{"formula": "AlIn₂Sb₃", "sg": "Cm", "xc": "SOGGA", "computed bandgap [eV]": 0.26}
{"formula": "Ca₃GeO", "sg": "Imma", "case": "(001) in-plane biaxial strain of +1.5%", "xc": "DFT (LDA)", "computed bandgap [eV]": 0.00, "experiment": "unstrained Ca3GeO (Imma): band gap = 0.8 eV (powder, diffuse reflectance)"}
{"formula": "Ru₂VTiSi₄", "sg": "P4/mmm", "case": "at the lattice parameters of TiVNi₂Si₄", "xc": "hybrid DFT (HSE06)", "computed bandgap [eV]": 0.00}
{"formula": "tetragonal silicon disulfide", "xc": "PBE0-1/3", "computed bandgap [eV]": 5.51}
{"formula": "Ga₂AgNi₂", "sg": "P-3m1", "case": "at the lattice parameters of Pt₂AgGa₂", "xc": "hybrid DFT (HSE06)", "computed bandgap [eV]": 0.00}
{"formula": "AlZn₂AgSe₃S", "sg": "Cm", "xc": "hybrid DFT (HSE06)", "computed bandgap [eV]": 2.43}
{"formula": "Ruddlesden-Popper ZrBa₂O₄", "case": "(001) in-plane biaxial strain of -4.5%", "xc": "evGW@r2SCAN", "computed bandgap [eV]": 5.12}
{"formula": "ordered Hg₀.₅Zn₀.₅Se", "sg": "P3m1", "xc": "hybrid DFT (HSE06)", "computed bandgap [eV]": 0.61}